DFT results

rhombohedral Al4C3 (space group R-3m), +3% biaxial strain in the (11-20) plane by GGA-PBEsol (remark: without LO-TO splitting) -> top optical phonon 784 cm-1; vs observed: Al4C3 (R-3m): highest zone-centre phonon = 864 cm⁻¹ (the highest of six Raman-active modes, at room temperature, by Raman spectroscopy, on a powder)
antifluorite Li2Te (space group Fm-3m), +2.25% uniaxial strain along [001], other dimensions held by GGA-PBE (remark: without LO-TO splitting) -> top optical phonon 293 cm-1
Mg3Cd5Te8 (space group Pm) by PET-MAD-S 1.6+D3(BJ) (machine-learned potential) (remark: without LO-TO splitting) -> top optical phonon 278 cm-1
ZB gallium arsenide, +3% [110] uniaxial strain, lateral dimensions fixed by RPBE (remark: without LO-TO splitting) -> top optical phonon 244 cm-1; vs observed: unstrained GaAs (F-43m): highest zone-centre phonon = 269 cm⁻¹ (far-infrared ellipsometry)
rhombohedral GaBP₂ (space group No. 160), -1.5% equibiaxial strain in (0001) by GGA-PBEsol (remark: without LO-TO splitting) -> top optical phonon 723 cm-1
ReO3-type tungsten trioxide by r²SCAN (remark: without LO-TO splitting) -> top optical phonon 566 cm-1
1T-HfSe2 (space group P-3m1), -1.5% biaxial strain in the (0001) plane by LDA (remark: without LO-TO splitting) -> top optical phonon 227 cm-1
B2 ZnAu (space group No. 221), (001) biaxial strain, ε∥ = +2%, ε⊥ = 0 by PET-MAD-S 1.6 (machine-learned potential) (remark: without LO-TO splitting) -> top optical phonon 115 cm-1
orthorhombic IrMoSiGe (space group No. 25) by PET-OMat-S (machine-learned potential) (remark: without LO-TO splitting) -> top optical phonon 337 cm-1
tetragonal MgPd₂Ti (space group No. 123) by GGA-PBEsol (remark: without LO-TO splitting) -> top optical phonon 278 cm-1
CsCl-type silver fluoride by GGA-PBEsol (remark: without LO-TO splitting) -> top optical phonon 154 cm-1; vs observed: AgF (Fm-3m): zone-centre TO phonon = 176 cm⁻¹ (low temperature)
rutile TiO2 (space group P42/mnm), +1% uniaxial strain along [001] by Buckingham (force field) (remark: without LO-TO splitting) -> top optical phonon 869 cm-1; vs observed: unstrained TiO2 (rutile, P42/mnm): highest zone-centre phonon = 826 cm⁻¹ (single crystal, B2g mode)
monoclinic Ag₈YK (space group No. 12) by PET-OMAD-S (machine-learned potential) (remark: without LO-TO splitting) -> top optical phonon 184 cm-1
rock-salt niobium carbide by GGA-PBE (remark: without LO-TO splitting) -> top optical phonon 517 cm-1; vs observed: zone-centre TO phonon = 17 THz (zone-centre optical mode, TO and LO not distinguished)
wurtzite InAs (space group P63mc) by GGA-PBE (remark: without LO-TO splitting) -> top optical phonon 203 cm-1; vs observed: InAs (P63mc): highest zone-centre phonon = 217.2 cm⁻¹ (nanostructure, 78 K, Raman scattering)
hexagonal NbTaN₂ (space group No. 174) by GGA-PBEsol (remark: without LO-TO splitting) -> top optical phonon 678 cm-1
orthorhombic InNiCoZr₂ (space group No. 65) by PET-OMat-S (machine-learned potential) (remark: without LO-TO splitting) -> top optical phonon 238 cm-1
cubic CoFe (space group No. 221), using the TiCo cell parameters by SevenNet-0 (machine-learned potential) (remark: without LO-TO splitting) -> top optical phonon 202 cm-1
hexagonal W₂MoN₃ (space group No. 190) by PET-MAD-S 1.6 (machine-learned potential) (remark: without LO-TO splitting) -> top optical phonon 550 cm-1
Al2NP (space group P3m1), +2% biaxial strain in the (0001) plane by GGA-PBEsol (remark: without LO-TO splitting) -> top optical phonon 645 cm-1
TiAl (space group P-6m2), +2% biaxial strain in the (0001) plane, other dimensions held by GGA-PBE (remark: without LO-TO splitting) -> top optical phonon 324 cm-1
MnFe2Co (space group Pmmm) by MACE-MPA-0 (machine-learned potential) (remark: without LO-TO splitting) -> top optical phonon 279 cm-1
tetragonal HgCdSe₂ (space group No. 115) by MACE-MPA-0 (machine-learned potential) (remark: without LO-TO splitting) -> top optical phonon 154 cm-1
anatase-type tin dioxide (space group No. 141) by MACE-MPA-0 (machine-learned potential) (remark: without LO-TO splitting) -> top optical phonon 618 cm-1; vs observed: SnO2 (rutile, P42/mnm): highest zone-centre phonon = 779.5 cm⁻¹ (powder, 80 K, Raman spectroscopy)